[PBEsol] Mg-Sc-Ti compound Mg2Sc2Ti (I4/mmm): volume = 21.4 Å³ per atom
[r²SCAN] Re3S4Te4V (R3m), at the lattice parameters of Re3SnS4Te4: mean distance to the nearest neighbour = 2.467 Å, mean distance from the V site to its 6 nearest neighbours = 2.507 Å
[BLYP] Pb3SSe3Sn (I4mm): formation energy = -0.57 eV per atom
[LDA] Bi3O2S4Sb (Cm): theoretical smallest direct gap = 1.287 eV
[GAM] tin vanadium fluoride (SnVF5) (Immm), spin-paired calculation (remark: doubtful: it includes the strain energy of another functional's geometry): energy relative to the ferromagnetic start = 1079 meV per V atom
[r2SCAN+rVV10] hafnium titanium molybdenum nitride (Hf2TiMoN2) (Amm2): theoretical band gap = 0.00 eV
[SevenNet-0 (machine-learned potential)] tantalum iridium oxide (TaIr3O8) (R-3): shear modulus (Hill average) = 85.05 GPa, Young's modulus (Hill average) = 230.5 GPa, elastic constant C11 = 365.1 GPa, elastic constant C12 = 180.3 GPa, elastic constant C13 = 233.7 GPa, elastic constant C33 = 372.4 GPa
[HSEsol] ordered Cu2Al0.5Ga0.5 (Pmc21), at the lattice parameters of Au4AlGa: density of states within about 0.4 eV of the Fermi level = 0.250 states/eV per atom
[HSE06] ordered EuZnGe0.5Sn0.5 (P-6m2) (remark: doubtful: it relaxed to a cell whose proportions differ from the given one's by over 8%): magnetic moment = 2.34 μB per atom
[r²SCAN] Lu6N2O3 (C2/m), (100) plane strained biaxially by -1.5%: lattice constant a = 5.815 Å, lattice constant b = 9.832 Å, lattice constant c = 5.679 Å, density = 12.18 g/cm³, mean distance to the nearest neighbour = 2.295 Å, shortest distance from Lu to its first shell of neighbours = 2.276 Å
[HISS] 2H-zinc monoselenide, [1-100] axis strained uniaxially by -0.75%: theoretical smallest direct gap = 2.892 eV, hole mass (harmonic mean over directions) = 0.366 m_e, energy relative to the unstrained cell = 0.340 meV/atom, uniaxial stress, positive in tension = -0.640 GPa; vs expt.: unstrained ZnSe (wurtzite, P63mc): band gap = 2.8 eV; unstrained ZnSe (zincblende, F-43m): hole mass = 0.6 m_e
[HSE12s] scandium indium sulfide (ScIn3S6) (R3): theoretical band gap = 2.45 eV
[PBEsol] Lu2SbBi (R-3m): density of states within about 0.2 eV of the Fermi level = 0.158 states/eV per atom, mean Fermi velocity = 7.611 10⁵ m/s, shear modulus (Hill average) = 37.27 GPa, Young's modulus (Hill average) = 93.74 GPa, elastic constant C11 = 111.6 GPa, elastic constant C12 = 32.80 GPa
[TASK] francium silver bromide (Fr4AgBr3) (Cmmm): theoretical smallest direct gap = 3.804 eV
[r²SCAN] potassium tellurate(VI) (I4/mmm), at the lattice parameters of Rb2TeO4: bulk modulus = 26 GPa
[revTPSS] Fe-Pd compound Fe3Pd (Immm): density of states within about 0.2 eV of the Fermi level = 0.747 states/eV per atom, mean Fermi velocity = 3.542 10⁵ m/s, spin polarisation near the Fermi level = -63.21 %, largest spin moment on one atom = 2.746 μB
[evGW@r2SCAN] Cd3S2Te (Cm): theoretical band gap = 1.59 eV
[rigid-ion Morse (force field)] kyanite (Al2O5Si) (P-1), (100) plane strained biaxially by -2.4%: energy relative to the unstrained cell = 13.96 meV/atom, mean in-plane stress, positive in tension = -10.54 GPa
[HSE06] NiAs-type MgTe (P63/mmc), +4.5% biaxial strain in the (0001) plane: volume = 27.7 Å³ per atom; vs expt.: unstrained MgTe (P63mc): volume = 32.42 Å³/atom (diffraction)
[LDA] ZnMg2S3 (P3m1): volume = 20.7 Å³ per atom
[r2SCAN+rVV10] Co-Pd-Fe compound Co3Pd2Fe3 (P3m1): volume = 12.5 Å³ per atom
[HSE06] indium titanium fluoride (In2TiF6) (P-3m1), [1-100] axis strained uniaxially by +0.8%: theoretical smallest direct gap = 3.974 eV, energy relative to the unstrained cell = -0.056 meV/atom, uniaxial stress, positive in tension = -0.085 GPa
[r²SCAN] AlAs3Ga4N2 (R3m), at 15 GPa: density of states within about 0.2 eV of the Fermi level = 0.062 states/eV per atom
[r2SCAN+rVV10] molybdenum(IV) selenide (C2/m), +2.25% biaxial (100) strain at constant perpendicular cell length: energy relative to the unstrained cell = 14.42 meV/atom, mean in-plane stress, positive in tension = 4.635 GPa
[PBEsol] Sr-Ca compound SrCa6 (R-3): density of states within about 0.2 eV of the Fermi level = 1.575 states/eV per atom
[BEEF-vdW] lead aluminum niobium oxide (Pb2AlNbO6) (Fm-3m): formation energy = -2.22 eV per atom
[HSE06] Y-Ni-Mn compound YNiMn (Pmma): volume = 17.5 Å³ per atom
[PET-MAD-S 1.6 (machine-learned potential)] Al2As3In4N3 (P3m1): lowest optical phonon at the zone centre (negative if imaginary) = 30.45 cm⁻¹
[PBEsol] cerium titanium oxide (Ce2TiO6) (P-3m1): volume = 11.8 Å³ per atom
[PBEsol] ordered In0.875Al0.125P (Amm2) (remark: doubtful): static dielectric constant = 13.6
[HLE17] Hf-Mn-Zn compound HfMn2Zn3 (P4/mmm): magnetic moment = 0.00 μB per atom
[r²SCAN] molybdenum zirconium nitride (MoZr2N) (Immm): density of states within about 0.2 eV of the Fermi level = 0.680 states/eV per atom, mean Fermi velocity = 3.019 10⁵ m/s